formula & symmetry & method & formation energy from the elements [eV per atom] & experiment \\
\hline
CaCuF$_4$ & I4/mcm, no. 140 & r2SCAN+U & -3.09 & - \\
magnesium orthotellurate & R$\bar{3}$, no. 148 & r2SCAN+rVV10 & -2.39 & - \\
NaAg2GaF6 & P21/c & r2SCAN0 & -2.39 & - \\
InSbSe & C2/m & r2SCAN+rVV10 & -0.31 & - \\
beryllium arsenide & P$\bar{3}$m1, no. 164 & r2SCANh & -0.01 & - \\
BiInTe & P2$_1$/m, no. 11 & HSE & -0.30 & - \\
InSb3S6 & P21/m & r2SCAN+rVV10 & -0.42 & - \\
Mg$_2$CdS$_3$ & Cc, no. 9 & r2SCAN+rVV10 & -1.36 & - \\
MgZn$_2$Te$_3$ & Cc, no. 9 & r2SCAN+rVV10 & -0.68 & - \\
MgNiGe2O6 & R3 & r²SCAN & -1.96 & - \\
Rb$_2$Se$_3$ & Cmc2$_1$, no. 36 & r2SCAN+rVV10 & -0.97 & - \\
Mg$_2$TeI$_2$ & R$\bar{3}$m, no. 166 & HSE06+D3 & -1.13 & - \\
MoRh$_2$ & Pnma, no. 62 & r²SCAN & -0.26 & - \\
FeNb2O6 & Pbcn & r²SCAN & -2.58 & - \\
Sc3Ir2Cu & P-3m1 & r²SCAN & -0.88 & - \\
La$_4$Rh$_2$Br$_3$ & R$\bar{3}$m, no. 166 & r2SCAN+D4 & -1.44 & - \\
BeCdSn$_2$As$_4$ & I$\bar{4}$, no. 82 & r²SCAN & -0.20 & - \\
D03 Ti$_3$Nb & - & r²SCAN & 0.06 & - \\
Dy2Sn2O7 & Fd-3m & r²SCAN & -2.87 & formation enthalpy = -3072 kJ/mol (drop solution calorimetry with the oxides' enthalpies) \\
Ta2BC & Cmcm & r²SCAN & -0.73 & - \\
KVO$_2$(SO$_4$)·H$_2$O & P2$_1$/c, no. 14 & HSE & -1.73 & - \\
orthorhombic perovskite scandium chromite & - & r²SCAN & -3.13 & - \\
Mg$_2$ZnN$_2$ & I4/mmm, no. 139 & r²SCAN & -0.61 & - \\
MgPd4Pt & Cmmm & r²SCAN & -0.37 & - \\
Rh2Pd3 & R-3m & GGA-PBEsol & 0.02 & - \\
TiNb3O6 & R-3 & r2SCAN+U+rVV10 & -2.82 & - \\
SrO$_3$ & P$\bar{4}$2$_1$m, no. 113 & rev-vdW-DF2 & -1.51 & - \\
Sc$_5$GeSe$_5$ & C2/m, no. 12 & r²SCAN & -1.79 & - \\
Nb$_2$Cr$_2$C$_3$ & C2/m, no. 12 & GGA-PBEsol & -0.45 & - \\
HfNb$_2$C$_3$ & P$\bar{3}$m1, no. 164 & r²SCAN & -0.80 & - \\
DyFe2Ge2 & No. 139 & r²SCAN & -0.48 & - \\
Mn7GaN2 & P4/mmm & r²SCAN & -0.36 & - \\